Computed values

Q: What does r2SCAN+SOC give for CsBiN (C2/m, #12) (+1% biaxial strain in the (010) plane)?
A: The average DOS within approximately ±0.2 eV of the Fermi level is 0.568 states/eV per atom, the E_strain is 0.439 meV atom⁻¹ and the direction-averaged in-plane stress σip (positive for tension) is 0.162 GPa.

Task: estimate the PET-OMat-S (machine-learned potential) result for Nb4CN (C2/m, #12).
Answer: B0 211 GPa

Q: What does PET-MAD-S 1.6 (machine-learned potential) give for Ag2YGaSe4 (I-4, #82)?
A: The lowest zone-centre optic mode frequency (negative when imaginary) is 13.31 cm⁻¹.

Q: What does PET-MAD-S 1.6 (machine-learned potential) give for Ca2AlSn3Ge4 (Cm, #8) (remark: doubtful: it relaxed to a cell whose proportions differ from the given one's by over 8%)?
A: The VRH shear modulus G is 11.31 GPa, the Hill-averaged Young's modulus is 31.31 GPa, the frequency of the highest optical mode at Γ in the computed cell is 262.9 cm⁻¹, the mixing energy relative to CaAl2Ge2 and CaSn2Ge2 in the P-3m1 structure is 40.57 meV atom⁻¹, the Poisson's ratio (Hill) is 0.384 and the longitudinal wave velocity of the polycrystalline aggregate is 3.485 km/s.

Task: estimate the rMS-RPBEl result for ordered Cs0.5Rb1.5S (P-4m2, #115).
Answer: electron effective mass 0.39 m_0

Q: What does DFT (r2SCAN) give for beta1-Cu3Al (Fm-3m) (+2% uniaxial strain along [001], other dimensions held)?
A: The average DOS within approximately ±0.2 eV of the Fermi level is 0.258 states/eV per atom, the average Fermi velocity is 12.20 10⁵ m/s, the E_strain is 2.838 meV atom⁻¹ and the applied uniaxial stress (σ > 0 for tension) is 3.329 GPa.

Q: What does DFT (PBEsol) give for ordered Mg0.5Zn0.5SiAs2 (Pc, #7) (remark: without LO-TO splitting)?
A: The ω_max(Γ) is 400 cm⁻¹.

Q: What does DFT (PBEsol) give for Hf2SiGe (Amm2) (on the lattice of Ti2SiGe)?
A: The EPC constant λ is 0.127 and the electron mean free path (EMFP) at 300 K is 27.73 nm.

Q: What does vdW-DF-cx give for Ba2Zn3 (P-3m1, #164)?
A: The average DOS within approximately ±0.2 eV of the Fermi level is 0.789 states/eV per atom.

Task: estimate the DFT (LDA) result for Sr4Pt (P2/m).
Answer: average DOS within approximately ±0.4 eV of the Fermi level 0.775 states/eV per atom

Q: What does DFT (PBEsol) give for Ti4Co7Ni (P2/m) (at 10 GPa)?
A: The average DOS within approximately ±0.4 eV of the Fermi level is 1.309 states/eV per atom.

Task: estimate the DFT (r2SCAN) result for ordered Ba0.25Sr0.75Al2 (P3m1, #156) (on the lattice of BaCa3Al8).
Answer: average nearest-neighbor distance ⟨dNN⟩ 3.010 angstrom and ⟨dNN⟩ (Sr site, 16-fold coordination) 3.404 angstrom

Task: estimate the DFT (r2SCAN) result for Ti4PdHg (P4/mmm, #123) (on the lattice of Zr4PdHg).
Answer: lowest zone-centre optic mode frequency (negative when imaginary) 33.62 cm⁻¹

Experiment gives GaPO4 (cristobalite type) a refractive index of 1.56 (at 589 nm).
Q: What does HSE06+BSE give for GaPO4 (I-4, #82)?
A: The lowest direct exciton binding energy is 1.405 eV, the first bright exciton energy EX is 6.139 eV and the real part of the complex refractive index at 589 nm with excitonic effects is 1.607.

As measured, unstrained Cu2ZnSnS4 (I-4) has a volume of 20.02 Å³/atom (293 K, diffraction).
Q: What does HISS give for kesterite-type Cu2ZnSnS4 (+2.4% biaxial strain in the (001) plane)?
A: The volume is 20.3 Å3/atom.

Q: What does DFT (r2SCAN) give for Rb2CaThO4 (P2/m, #10) (+2.4% biaxial strain in the (010) plane)?
A: The static dielectric constant κ is 15.1.

Task: estimate the BEEF-vdW result for La4Pt2Cu3Ag3 (Fmm2) (remark: doubtful: it relaxed to a cell whose proportions differ from the given one's by over 8%).
Answer: E_f -0.51 eV per atom

Task: estimate the DFT (PBEsol) result for 2H-VSe2 (P63/mmc, #194) (remark: doubtful: it includes the strain energy of another functional's geometry).
Answer: E_f -0.71 eV per atom

Task: estimate the N12 result for CaAuB (P-6m2, #187).
Answer: lowest zone-centre optic mode frequency (negative when imaginary) 156.7 cm⁻¹

Task: estimate the DFT (PBEsol) result for MgTi (P-6m2).
Answer: average DOS within approximately ±0.2 eV of the Fermi level 0.775 states/eV per atom, Drude plasma energy ħω_p averaged over directions 3.059 eV, Drude plasma frequency for light polarized in the basal plane 3.689 eV, intraband plasma frequency ωp (E ∥ c) 0.924 eV, ρ × λ (directional average) 20.70 10⁻¹⁶ Ω m² and ρ0λ within the basal plane 14.34 10⁻¹⁶ Ω m²

Task: estimate the hybrid DFT (HSE06) result for Y3ZrO (Pm-3m, #221).
Answer: computed band gap Eg 0.00 eV

Task: estimate the PET-MAD-S 1.6 (machine-learned potential) result for ordered Mg0.2Hg0.8Se0.6Te0.4 (R3m, #160).
Answer: E_f -0.44 eV per atom

Q: What does DFT (PBEsol) give for Ba2LaNbO6 (I4/m, #87) (+1.6% uniaxial strain along [100]) (remark: without LO-TO splitting)?
A: The ω_max(Γ) is 756 cm⁻¹.

In the lab, CsNbO3 (P21/c) shows a volume of 18.67 Å³/atom (diffraction).
Q: What does DFT (r2SCAN) give for CsNbO3 (P4mm)?
A: The volume is 18.1 Å3/atom.